HSE06 run on BaAl2O4 (P6322) finished: computed band gap = 5.61 eV [experiment: BaAl2O4 (P63): optical gap 6.5 eV (roughly, at 10 K, by ultraviolet excitation spectroscopy, on a powder)]